Computed values

Calculations on Li2GeSe3 (Cmc21) with HSE06 with spin-orbit coupling yield a conduction-band-edge spin splitting calculated with HSE06 of 9 meV, a HSE06 band-gap energy (SOC included) of 2.50 eV, a single-axis spin fraction at the valence band edge in HSE06 of 99 %, a spin splitting at the top of the valence band with the HSE06 hybrid functional of 14 meV, a Rashba spin-orbit coupling parameter at the top of the valence band in HSE06 of 0.22 eV Å and an offset of the smallest direct gap above the band gap from the HSE06 hybrid functional with spin-orbit interaction of 0.31 eV. Calculations on LiW2N4H3 (R3m) with HSE06 with spin-orbit coupling yield a conduction-band-edge spin splitting calculated with HSE06 of 43 meV, a HSE06 band-gap energy (SOC included) of 1.34 eV, a spin splitting at the top of the valence band with the HSE06 hybrid functional of 0.000 meV, a Rashba spin-orbit coupling parameter at the top of the valence band in HSE06 of 0.00 eV Å, an offset of the smallest direct gap above the band gap from the HSE06 hybrid functional with spin-orbit interaction of 0.26 eV and a valley splitting at the valence band maximum (HSE06) of 0.000 meV. With HSE06 with spin-orbit coupling, we obtain for β-mercury(II) sulfide a conduction-band-edge spin splitting calculated with HSE06 of 0.000 meV, a HSE06 band-gap energy (SOC included) of 0.38 eV, a spin splitting at the top of the valence band with the HSE06 hybrid functional of 0.000 meV, a split-off energy Δ0 at the valence-band maximum in HSE06 of 0.062 eV, a CBM Rashba splitting coefficient calculated with HSE06 of 0.00 eV Å and a Rashba spin-orbit coupling parameter at the top of the valence band in HSE06 of 0.01 eV Å. Measurements on HgS (F-43m) find an optical gap of 0.54 eV (film, absorption edge from transmission and reflection). Calculations on tetragonal bismuth(V) fluoride (I4/m) with HSE06 with spin-orbit coupling yield a conduction-band-edge spin splitting calculated with HSE06 of 0.000 meV, a HSE06 band-gap energy (SOC included) of 3.92 eV, a spin splitting at the top of the valence band with the HSE06 hybrid functional of 0.000 meV, a CBM Rashba splitting coefficient calculated with HSE06 of 0.00 eV Å, a Rashba spin-orbit coupling parameter at the top of the valence band in HSE06 of 0.00 eV Å and an offset of the smallest direct gap above the band gap from the HSE06 hybrid functional with spin-orbit interaction of 0.26 eV. With HSE06 with spin-orbit coupling, we obtain for Aurivillius-phase strontium bismuth tantalum oxide (Cmc2_1) a conduction-band-edge spin splitting calculated with HSE06 of 6 meV, a CBM Rashba splitting coefficient calculated with HSE06 of 0.27 eV Å, a proportion of conduction band edge spin polarization along one axis, HSE06 hybrid functional of 100 % and a HSE06-calculated overall uniaxial share of spin polarisation at the conduction band edge of 100 %. Calculations on AgBiHgBr6 (R3) with HSE06 with spin-orbit coupling yield a conduction-band-edge spin splitting calculated with HSE06 of 242 meV, a HSE06 band-gap energy (SOC included) of 2.83 eV, a spin splitting at the top of the valence band with the HSE06 hybrid functional of 49 meV, an offset of the smallest direct gap above the band gap from the HSE06 hybrid functional with spin-orbit interaction of 0.06 eV and a valley splitting at the valence band maximum (HSE06) of 49 meV. Calculations on monoclinic O5 Po2 Rb2 (P2_1/c) with HSE06 with spin-orbit coupling yield a conduction-band-edge spin splitting calculated with HSE06 of 0.000 meV, a HSE06 band-gap energy (SOC included) of 1.32 eV, a spin splitting at the top of the valence band with the HSE06 hybrid functional of 0.000 meV, a CBM Rashba splitting coefficient calculated with HSE06 of 0.00 eV Å, a Rashba spin-orbit coupling parameter at the top of the valence band in HSE06 of 0.00 eV Å and an offset of the smallest direct gap above the band gap from the HSE06 hybrid functional with spin-orbit interaction of 0.00 eV. With HSE06 with spin-orbit coupling, we obtain for LiWN2H3 (P-6m2) a conduction-band-edge spin splitting calculated with HSE06 of 19 meV, a HSE06 band-gap energy (SOC included) of 2.24 eV, a spin splitting at the top of the valence band with the HSE06 hybrid functional of 520 meV, an offset of the smallest direct gap above the band gap from the HSE06 hybrid functional with spin-orbit interaction of 0.22 eV and a valley splitting at the valence band maximum (HSE06) of 520 meV. Calculations on hexagonal trithallium phosphate (P6_3) with HSE06 with spin-orbit coupling yield a conduction-band-edge spin splitting calculated with HSE06 of 30 meV, a HSE06 band-gap energy (SOC included) of 3.07 eV, a spin splitting at the top of the valence band with the HSE06 hybrid functional of 11 meV, an offset of the smallest direct gap above the band gap from the HSE06 hybrid functional with spin-orbit interaction of 0.41 eV and a valley splitting at the valence band maximum (HSE06) of 0.000 meV. With HSE06 with spin-orbit coupling, we obtain for cubic Ba1 H1 P1 Pt1 (P2_13) a conduction-band-edge spin splitting calculated with HSE06 of 31 meV, a HSE06 band-gap energy (SOC included) of 1.15 eV, a spin splitting at the top of the valence band with the HSE06 hybrid functional of 62 meV, an offset of the smallest direct gap above the band gap from the HSE06 hybrid functional with spin-orbit interaction of 0.15 eV and a valley splitting at the valence band maximum (HSE06) of 0.000 meV. With HSE06 with spin-orbit coupling, we obtain for trigonal O6 Pt1 U1 Zn1 (P312) a conduction-band-edge spin splitting calculated with HSE06 of 144 meV, a HSE06 band-gap energy (SOC included) of 2.49 eV, a spin splitting at the top of the valence band with the HSE06 hybrid functional of 122 meV, an offset of the smallest direct gap above the band gap from the HSE06 hybrid functional with spin-orbit interaction of 0.09 eV and a valley splitting at the valence band maximum (HSE06) of 122 meV.